## PbTi2SnO6 (P4/mmm), at 3 GPa
PBE results
volume: 12.2 A^3/atom

## Hf3MoN2 (Amm2), +2.4% uniaxial strain along [001]
PET-OMat-S (machine-learned potential) results
energy relative to the unstrained structure: 7.441 meV/atom
uniaxial stress (tension positive): 5.871 GPa

## heazlewoodite (Ni3S2), ε_biax = +3.6% in the (11-20) plane
r2SCAN results
calculated Eg: 0.00 eV
measured: unstrained Ni3S2 (R32): band gap 0 eV (a metal, no gap)

## cubic AlBiO3
PBEsol results
volume: 10.6 A^3/atom

## MnFe2Ni2 (P4/mmm)
PBE results
remark: doubtful
volume: 11.2 A^3/atom

## EuTiO3 (Pm-3m), +1.2% biaxial strain in the (110) plane
PBEsol results
volume: 11.8 A^3/atom
measured: unstrained EuTiO3 (Pm-3m): volume 11.91 Å³/atom (diffraction)

## CaCN2 (R-3m, no. 166), [11-20] axis strained uniaxially by -2.4%
PBE results
orientationally averaged effective hole mass (harmonic average): 0.864 m0
energy relative to the unstrained structure: 2.208 meV/atom
uniaxial stress (tension positive): -1.930 GPa

## Ir
GFN1-xTB (tight binding) results
isotropic shear modulus μ (Hill approximation): 108.5 GPa
Young's modulus E in the Hill approximation: 277.8 GPa
C11: 348.1 GPa
C12: 142.0 GPa
C44: 112.2 GPa
Poisson's ratio (Voigt–Reuss–Hill average): 0.280
measured: shear modulus 210 GPa (fcc), Young's modulus 510 GPa (298 K, annealed), C11 580 GPa (fcc, 298 K), C12 242 GPa (single crystal, 300 K), C44 270 GPa (0 K), Poisson's ratio 0.26

## Cs2S (Pnma, no. 62)
vdW-DF-C09 results
remark: doubtful
orientationally averaged effective hole mass (harmonic average): 1.737 m0

## InGaO3 (R3c)
PBEsol results
remark: without LO-TO splitting
highest optical phonon frequency at Γ: 632 cm-1

## FeCo2NiB2 (Cm, no. 8)
WC results
magnetic moment per atom: 0.60 Bohr magnetons per atom

## SrHF (F-43m, no. 216)
PBEsol results
calculated direct gap Eg,dir: 4.542 eV

## CoNiSn2 (P4/mmm, no. 123)
PBE results
magnetic moment per atom: 0.12 Bohr magnetons per atom

## SnSi7C8 (R3m), -0.5% biaxial strain in the (0001) plane
PET-OMat-S+D3(BJ) (machine-learned potential) results
volume: 10.8 A^3/atom

## Hf3SiO8 (P-43m, no. 215)
PBE results
volume: 10.5 A^3/atom

## Pb3TeO6 (P21/m)
r2SCAN+rVV10 results
remark: doubtful
orientationally averaged effective hole mass (harmonic average): 2.051 m0

## A15 Nb3Al, ε_biax = -1% in the (110) plane
r2SCAN results
remark: doubtful
energy relative to the unstrained structure: -0.968 meV/atom

## HfSnS4 (P-3m1, no. 164), pressurized to 1 GPa
PBE+D3(BJ) results
volume: 21.4 A^3/atom

## SnGeO4 (Cmmm), +1.6% uniaxial strain along [100]
PET-MAD-S 1.6+D3(BJ) (machine-learned potential) results
remark: without LO-TO splitting
highest optical phonon frequency at Γ: 799 cm-1

## ZnTe, ε_biax = -0.75% in the (001) plane
AM05 results
remark: doubtful
mean high-frequency relative permittivity: 9.104
measured: unstrained ZnTe (F-43m): electronic permittivity 7.28

## M'-YTaO4 (P2/c, no. 13), [001] axis strained uniaxially by +2%
PBEsol results
calculated Eg: 3.97 eV
measured: YTaO4 (P2/c): optical gap 5.1 eV (at an unstated temperature, from absorption and luminescence, on a powder)

## Ti2Nb2VN5 (I4mm, no. 107), ε_biax = -2% in the (100) plane
SCAN results
DOS within ~0.2 eV of EF: 0.484 states/eV per atom

## Hf2Ta5C7 (I4/mmm, no. 139), [110] axis strained uniaxially by +1%
PBE results
volume: 11.6 A^3/atom

## WMoSe2Te2 (Imm2, no. 44), under uniaxial strain of +3% in the [001] direction, other dimensions fixed
PBE+D3(BJ) results
orientationally averaged effective hole mass (harmonic average): 1.136 m0
energy relative to the unstrained structure: 8.963 meV/atom
uniaxial stress (tension positive): 4.301 GPa

## La3In (P63/mmc, no. 194)
vdW-DF results
volume: 34.9 A^3/atom
measured: La3In (Pm-3m): volume 32.88 Å³/atom (diffraction)

## Y2ZnP2Br2 (R3m, no. 160)
PET-OMat-S (machine-learned potential) results
volume: 28.1 A^3/atom

## AuCd (P-6m2)
PBE results
DOS within ~0.2 eV of EF: 0.315 states/eV per atom

## TiCo6Ge3Si3 (P-6m2, no. 187), pressurized to 6 GPa
SevenNet-0 (machine-learned potential) results
volume: 12.1 A^3/atom

## InGaPAs (R3m, no. 160), ε_biax = +0.5% in the (0001) plane
HSE06@PBE results
calculated direct gap Eg,dir: 0.637 eV

## BaF2 (Fm-3m, no. 225), fixed SrF2 cell
GW (G0W0@PBE) results
calculated direct gap Eg,dir: 10.45 eV
measured: unstrained BaF2 (fluorite, Fm-3m): smallest direct gap 11.0 eV (single crystal, Γ15-Γ1 interband transition, above exciton peak, reflection spectra)

## V6O7F5 (Amm2, no. 38), Amm2 ordering, 62% unlike pairs
WC results
calculated Eg: 0.00 eV

## α-cristobalite SiO2 (P41212), -1.2% uniaxial strain along [100]
BKS (force field) results
volume: 13.0 A^3/atom
measured: unstrained SiO2 (P41212): volume 14.27 Å³/atom (296 K, diffraction)